| compound | space group | case | theory | remark | result | measured |
|---|---|---|---|---|---|---|
| PtLi2In | P4/mmm | - | LDA | doubtful: it includes the strain energy of another functional's geometry | E_f -0.52 eV/atom | - |
| SrHfNbVO8 | Cm | - | HSE12s+SOC | - | hole eff. mass (directional harmonic avg.) 2.285 m₀; Hill-averaged shear modulus G_H 30.87 GPa; Young's modulus (Voigt–Reuss–Hill average) 78.72 GPa; highest Γ-point phonon frequency of the simulation cell 1015 cm^-1; excess enthalpy over a mechanical mixture of C2/m SrHfV2O8 and C2/m SrHfNb2O8 6.257 meV atom⁻¹; Poisson's ratio (Hill) 0.275 | - |
| TaKP2 | I-42d, #122 | - | WC | - | E_f -0.27 eV/atom | - |
| Cu2SrTe2 | I4/mmm, #139 | ε_[100] = -2.4%, uniaxial | HSE12s+SOC | without LO-TO splitting | highest optical phonon frequency at Γ 138 cm^-1 | - |
| Cs2KLa3Te6 | C2/m | - | r2SCAN | - | calculated VBM–CBM gap 2.01 eV | - |
| AlIrTa | Imma, #74 | - | HSE06 | - | density of states within about 0.2 eV of the Fermi energy 0.610 states/eV per atom | - |
| VZrO4 | Pc, #7 | - | r²SCAN+rVV10 | - | magnetic moment 0.17 Bohr magnetons per atom | - |
| ZrNbWAl9 | Fmm2 | - | PBEsol | - | density of states within about 0.4 eV of the Fermi energy 0.212 states/eV per atom; Hill-averaged shear modulus G_H 104.6 GPa; Young's modulus (Voigt–Reuss–Hill average) 248.1 GPa; Poisson's ratio (Hill) 0.186; v_L (polycrystal) 7.112 km s⁻¹; shear sound speed (polycrystalline) 4.418 km s⁻¹ | - |
| GaAuY | P6_3/mmc, #194 | - | BEEF-vdW | - | calculated VBM–CBM gap 0.00 eV | - |
| SrTe | P6_3/mmc, #194 | - | HSE06 | - | calculated VBM–CBM gap 2.63 eV | SrTe (Fm-3m): smallest direct gap 3.6 eV (optical spectroscopy) |
| NiSiO3 | R-3, #148 | - | PBEsol | - | E_f -1.89 eV/atom | - |
| rock-salt CaSe | Fm-3m, #225 | ε_[111] = +0.5%, uniaxial | HSE06 | - | calculated direct gap E_g,dir 4.050 eV | unstrained CaSe (NaCl structure, Fm-3m): smallest direct gap 4.9 eV (2 K, at X) |
| NiSi | C2/m, #12 | using the PtSi cell parameters | HSE12s | - | density of states within about 0.2 eV of the Fermi energy 0.370 states/eV per atom; average electron speed at the Fermi level 8.631 10⁵ m/s | - |
| Mn2SrBa2O8 | R-3m, #166 | - | r²SCAN+rVV10 | - | magnetic moment 0.31 Bohr magnetons per atom | - |
| MnSnF6 | Fm-3m | - | PET-OMat-S (machine-learned potential) | not the ground state; without LO-TO splitting | highest optical phonon frequency at Γ 581 cm^-1 | - |
| SrAg2Ga2 | I4/mmm | - | HSE12s | - | density of states within about 0.2 eV of the Fermi energy 0.326 states/eV per atom | - |